First-principles data

monoclinic GaAlO₃ was studied in SevenNet-0 (machine-learned potential), where its ΔHf equals -2.47 eV per atom.

wurtzite aluminum phosphide was studied in CHGNet 0.3.0+D3(BJ) (machine-learned potential), where its mean atomic volume equals 20.1 Å³/atom.

Mg4AsBr3Cl2 [P-62m] was studied in HSE06, where its computed electronic band gap equals 2.99 eV.

Within PET-OMat-S (machine-learned potential), chalcopyrite CuInS2 [I-42d] is found to have a mean atomic volume of 21.7 Å³/atom. Measurements on CuInS2 (I-42d) find a volume of 21.20 Å³/atom (diffraction).

A neutral ruthenium monovacancy in FeSi-type ruthenium monosilicide (32-atom simulation cell, Ru-rich chemical potentials) was studied in PBE (remark: doubtful: it includes the strain energy of another functional's geometry), where its E_form equals 1.08 eV.

Within PBEsol, monoclinic Lu₄S₅O [C2, monoclinic] is found to have an isotropic aggregate VP of 4.282 km s⁻¹, an isotropic aggregate VS of 2.108 km s⁻¹ and a Debye temperature ΘD from the average sound velocity of 255.2 K.

An ultrathin sheet of orthorhombic germanium monosulfide (4 layers thick) was studied in GLLB-SC, where its computed lowest direct band-gap energy E_dir equals 2.311 eV. In the lab, bulk GeS (Pnma) shows a smallest direct gap of 1.7 eV (single crystal, 20 K, photoreflectance).

C54 titanium disilicide was studied in r2SCAN, where its density of states N(E) averaged over approximately EF ± 0.4 eV equals 0.333 states/eV per atom.

Within r2SCAN, a (110) slab of tetragonal TiRuO₄ [I4₁md, tetragonal] (4.6 Å thin film) is found to have a VBM depth below vacuum of 6.42 eV.

GaAl3N4 [Cm] was studied in PBE, where its direction-averaged hole mass mh (harmonic mean) equals 0.740 m_0.

orthorhombic GeSe₂ (germanium diselenide) [Fdd2, orthorhombic] was studied in PBE, where its mean atomic volume equals 34.2 Å³/atom.

Within optB88-vdW, molybdenite (molybdenum disulphide) [P6₃/mmc, hexagonal] is found to have a computed widest band gap in the vicinity of the Fermi level of 0.765 eV and a computed energy of the lowest unoccupied state relative to the highest occupied state of 0.765 eV.

Within HSE06, an ultrathin sheet of WMoS₄ is found to have a VBM depth below vacuum of 6.29 eV.

Within PBEsol, a (100) slab of orthorhombic MgNiF₄ [Cmmm, orthorhombic] (9.9 Å thin film) is found to have a magnetic moment per atom of 0.33 μB/atom.

A (110) film of RuAl (about 12 Å thick, with Zr for the outermost Al) was studied in r2SCAN, where its density of states N(E) averaged over approximately EF ± 0.2 eV equals 0.741 states/eV per atom.

Within PBE, cadmium at the indium position (next to 3 As and 1 P) in trigonal InGaPAs [P3m1, trigonal] (on 1 of 8 sublattice sites) (remark: doubtful: it includes the strain energy of another functional's geometry) is found to have a substitutional energy of 0.49 eV.

Within PET-OMat-S (machine-learned potential), NaTl-type LiZn [Fd3̄m, cubic] is found to have a ΔHf of -0.23 eV per atom.

Within MACE-MPA-0 (machine-learned potential), a (100) slab of tetragonal PtNiGe [I4̄m2, tetragonal] (9.7 Å thin film) (remark: doubtful) is found to have a surface energy of 1.17 J/m2.

Within PBEsol, the (100) surface of IrNiGaBi [Pmn21] (7.8 Å film) is found to have a WF of 4.28 eV.

Within PET-OMat-S (machine-learned potential), trigonal FeCo₂ [P3̄m1, trigonal] is found to have a mean atomic volume of 11.2 Å³/atom.

Ga substituting for Sn in SnF2 [P41212] (1 in 8) was studied in HSE06@PBE (remark: doubtful), where its computed widest band gap in the vicinity of the Fermi level equals 1.737 eV.

A neutral aluminum-on-hafnium antisite defect in orthorhombic HfZr₂AlC₄ [Pmmm, orthorhombic] (32-atom host supercell, chemical potentials taken from the elemental phases) was studied in r2SCAN, where its E_form equals 4.05 eV.

A neutral silicon monovacancy (next to 4 Ge) in trigonal GeSi₂C₂Sn [P3m1, trigonal] (36-atom host supercell, chemical potentials taken from the elemental phases) was studied in PET-OMAD-S (machine-learned potential), where its E_form equals -0.43 eV.

A (112̄0) slab of rhombohedral HfNbCN [R3m, rhombohedral] (6.3 Å thin film) was studied in r2SCAN+rVV10 (remark: doubtful: it includes the strain energy of another functional's geometry), where its surface energy equals 3.48 J/m2.